Computed values

DFT-PBE predicts that Fe21Pt2C6 (Fm-3m) has an average volume per atom of 10.1 Å3/atom. DFT (r2SCAN) gives hexagonal Ni2In (at 4.5 GPa) (remark: doubtful: the average over energy may be far from the value at the Fermi level itself, and can even change the other way) a mean density of states in a window of roughly ±0.2 eV centred on EF of 0.630 states/eV per atom. SevenNet-l3i5+D3(BJ) (machine-learned potential) predicts that K2BaSnO4 (C2/m) (+1.2% biaxial strain in the (100) plane) has a strain energy of 2.302 meV/atom and a mean in-plane stress σ∥ (positive = tensile) of 1.736 GPa. DFT-PBE gives ordered Hf0.5Zr0.5Nb2 (F-43m) (on the lattice of HfZrW4) a mean density of states in a window of roughly ±0.2 eV centred on EF of 1.554 states/eV per atom. SevenNet-l3i5 (machine-learned potential) predicts that MnCo (P-6m2) has an average volume per atom of 10.3 Å3/atom. DFT-PBE gives LaMnCo (Imma) a formation energy from the elements of 0.04 eV per atom. DFT (r2SCAN) gives Nb2CN (P4/nmm) a mean density of states in a window of roughly ±0.2 eV centred on EF of 0.414 states/eV per atom. DFT (r2SCAN) predicts that MnFe3B4 (Pm) (-1% biaxial strain in the (001) plane) has a mean density of states in a window of roughly ±0.2 eV centred on EF of 0.528 states/eV per atom, a spin polarization around the Fermi energy of -27.83 % and a largest atomic spin magnetic moment of 2.229 μ_B. DFT-PBEsol gives TlBiSe2 (thallium bismuth selenide) (R-3m) (-2.4% biaxial strain in the (0001) plane) an average volume per atom of 28.2 Å3/atom. In experiments on unstrained HgTe (F-43m), the band gap is 0 eV (a semimetal, at an unstated temperature). DFT-PBE predicts that cinnabar mercury telluride (+2.25% biaxial strain in the (0001) plane, other dimensions held) has a calculated lowest direct bandgap of 0.773 eV. GLLB-SC gives Na2SiO3 (sodium metasilicate) (Cmc21) (+1.2% biaxial strain in the (010) plane) a CBM effective mass of 0.55 m₀. DFT-PBE gives CsKH4SO5 (Cm) a CBM effective mass of 1.06 m₀.